| Crystal | Symmetry | Functional | Result | experiment |
|---|---|---|---|---|
| Rb₂PbCl₄ | Pbam | r²SCAN+rVV10 | mean Bader atomic volume of rubidium 27.4 Å³; mean Bader atomic volume of lead 24.9 Å³; mean Bader atomic volume of chlorine 35.2 Å³ | - |
| In2Se3 | I41/amd | r²SCAN+rVV10 | volume per atom 27 A^3/atom | In2Se3 (R-3m): volume = 27.85 Å³/atom (diffraction) |